DFT results

A neutral tungsten-site vacancy in CuNb4RuW2 (#166) (32-atom cell) was studied in r²SCAN, where its DOS within ~0.4 eV of EF equals 0.592 states/eV per atom.
The (110) surface of VNi2Al (Fm-3m) (4.1 Å film) was studied in HSE (remark: doubtful: it includes the strain energy of another functional's geometry), where its specific surface energy equals 2.1 J m-2.
the Al4CrRu5 (110) surface (#123) (4.2 Å film) was studied in r²SCAN (remark: doubtful), where its DOS within ~0.2 eV of EF equals 0.809 states/eV per atom, its spin polarization near EF equals -2.87 % and its maximum site-projected spin moment equals 2.780 μB.
Within PET-OMAD-S (machine-learned potential), the MgRhY (10-10) surface (#189) (18.8 Å film) is found to have a specific surface energy of 1.2 J m-2.
the Al5AuPtSr (100) surface (#44) (4.1 Å film) was studied in r2SCAN+D3(BJ)-ATM, where its electron work function equals 3.8 eV.
A substitutional phosphorus impurity at the nitrogen site in AgBrH3N (#11) (1 in 12) was studied in HSE, where its substitution energy E_sub equals 1.3 eV.
A neutral H interstitial in CaBi2O6 (P42/mnm) (36-atom cell, from the pure elements) was studied in r²SCAN, where its E_f equals -1.6 eV.
Within r²SCAN, the CrMo (311) surface (#227) (3.6 Å film) (remark: doubtful) is found to have an electron work function of 4.1 eV.
A neutral Mg vacancy (next to 1 La, 6 Mg and 3 Rh) in Mg9LaRh3 (P-1) (26-atom cell) was studied in HSE, where its DOS within ~0.4 eV of EF equals 0.422 states/eV per atom.
Within GGA-PBEsol, Ag2CuInS4 (#82) is found to have a DOS within ~0.2 eV of EF of 0.687 states/eV per atom, a G_VRH of 12.18 GPa, a VRH-averaged elastic modulus E of 34.63 GPa, a single-crystal elastic constant C11 of 82.40 GPa, a single-crystal elastic constant C12 of 72.81 GPa and a single-crystal elastic constant C13 of 68.36 GPa.
Within HSE, scheelite-type O4VY (#88) is found to have a unit cell dimension a of 5.015 angstrom, a cell length c of 11.21 angstrom, a density ρ of 4.803 g/cm3, an average distance from each atom to its closest neighbor of 1.816 angstrom and a shortest nearest-neighbor distance of 1.709 angstrom. In experiments on it, a = 5.04, c = 11.24 Å (powder, X-ray diffraction). In experiments on O4VY (I41/amd), the density is 4.22 g/cm³ (298 K).
Within HSE, the Ag2SrTe2 (010) surface (#15) (8.8 Å film) is found to have an electron affinity of 2.4 eV.
SrPt2Cd4 (P42/mnm) was studied in HSE, where its DOS within ~0.4 eV of EF equals 0.312 states/eV per atom.
Within GGA-PBEsol, the AuInTe3Zr (010) surface (#63) (22.4 Å film) is found to have a DOS within ~0.2 eV of EF of 0.176 states/eV per atom.
the CGe2Si2 (100) surface (#44) (5.4 Å film) was studied in r2SCAN+rVV10 (remark: doubtful: it includes the strain energy of another functional's geometry), where its specific surface energy equals 1.4 J m-2.
Neutral silver on the gold site (next to 4 Ag and 8 Au) in AgAu4 (#139) (25-atom cell, Ag-rich) was studied in r²SCAN, where its E_f equals -0.1 eV.
Within rMS-RPBEl, a neutral Ir vacancy in LaIrAl (Pnma) (24-atom cell, from the pure elements) (remark: doubtful: it includes the strain energy of another functional's geometry) is found to have an E_f of 1.9 eV.
CoFe4NiPd2 (#139) was studied in BEEF-vdW, where its computed band-gap energy equals 0.0 eV.
Within GGA-PBEsol, Ga2IrV3Zr2 (#44) is found to have a total magnetic moment per atom of 0.1 μB/atom.
Within MS0, the (110) surface of Hf2InB2 (Cmmm) (12.1 Å film) (remark: doubtful: it includes the strain energy of another functional's geometry) is found to have a specific surface energy of 2.3 J m-2.
the CoFe2Se4 (010) surface (#12) (3.5 Å film) was studied in BEEF-vdW (remark: doubtful: it includes the strain energy of another functional's geometry), where its specific surface energy equals 0.1 J m-2.
Within HSE, the AgBaMg2Zn (100) surface (#107) (4.6 Å film) is found to have an electron work function of 2.8 eV.
Within GGA-PBEsol, W4Mo (I4/m) is found to have a volume per atom of 16 Å3/atom.
Within HSE, the (010) surface of Ru3Co2Ni2 (Cm) (3.9 Å film) (remark: doubtful: the run may have ended in a false, metastable or unconverged electronic or spin state) is found to have an electron work function of 4.0 eV.
Within HSE, the CaF6Mn (001) surface (#225) (12.1 Å film) is found to have an average distance from each atom to its closest neighbor of 1.852 angstrom, an extent of the slab's atomic coordinates along the surface normal of 11.75 angstrom and a shortest nearest-neighbor distance of 1.739 angstrom.
Mg4SeTe3 (Amm2) was studied in EV93, where its orientationally averaged effective hole mass (harmonic average) equals 0.546 m₀.
Within PBEsol+DMFT, a substitutional manganese impurity at the iron site in FeLiO3 (#148) (1 in 8) is found to have a largest long-lived d-shell local moment in the paramagnetic state of 2.772 μB and a largest instantaneous d-electron local moment of 3.057 μB.
Within WC, chernovite (AsO4Y) is found to have an orientationally averaged effective hole mass (harmonic average) of 2.801 m₀.
A neutral gallium-site vacancy (site 3 of 3) in Ga5InMg6 (#12) (24-atom cell) was studied in TM, where its DOS within ~0.4 eV of EF equals 0.389 states/eV per atom.
Within mBEEF, the InPt4 (100) surface (#87) (6.3 Å film) is found to have a computed band-gap energy of 0.0 eV.
Within PET-OMat-S (machine-learned potential), a neutral La vacancy in La2MnPt3As4 (P-4m2) (30-atom cell, from the pure elements) (remark: not the ground state) is found to have an E_f of 3.6 eV.
A substitutional chromium impurity at the manganese site in Mn2W (#227) (1 in 16) was studied in HSE (remark: doubtful: the cell isn't fully relaxed), where its substitution energy E_sub equals -0.9 eV.